We ran PBE on a neutral antimony vacancy (next to 4 In and 2 Sb) in monoclinic ordered In0.5Ga0.5Sb in Cm (32-atom cell) and found that its DOS within ~0.4 eV of EF is 0.428 states/eV per atom. Measurements on PbWO4 (I41/a) find a volume of 15.28 Å³/atom (diffraction). When scheelite-type lead tungsten oxide in I4_1/a is calculated with PBE, the volume is 15.7 Å^3/atom. We ran PBE on zinc incorporated on the tin sublattice in orthorhombic Mn2HgSn in Pmmm (1 in 8) and found that its DOS within ~0.4 eV of EF is 0.680 states/eV per atom, its total spin moment ms of the cell is 0.000 μB and its maximum atom-resolved spin moment is 3.495 μB. We ran r²SCAN+rVV10 on neutral antisite molybdenum on the titanium sublattice in trigonal TiMoS2Se2 in P3m1 (24-atom cell) and found that its average outward relaxation of the first-neighbor shell around the defect is -0.013 angstrom and its largest displacement of a host atom is 0.036 angstrom. As measured, Ga2O3 (R-3c) has a band gap of 5.1 eV (α, corundum). We ran GW (G₀W₀@PBE) on corundum-type gallium sesquioxide and found that its calculated VBM–CBM gap is 4.51 eV. When strontium incorporated on the barium sublattice (7-fold site) in orthorhombic Ba3AlAs3 in Cmce (1 in 12) is calculated with HSE06@PBE, the calculated max. energy gap near EF is 1.232 eV and the calculated E_LUMO − E_HOMO is 1.232 eV. When germanium incorporated on the aluminum sublattice in a sheet of AlS (aluminium monosulfide) (1 in 18) is calculated with r2SCAN (remark: doubtful), the total spin moment ms of the cell is 0.500 μB and the maximum atom-resolved spin moment is 0.017 μB. When orthorhombic Ge2Sc3BiSe4Te4 in Pmm2 is calculated with PBE, the formation energy per atom is -0.75 eV per atom.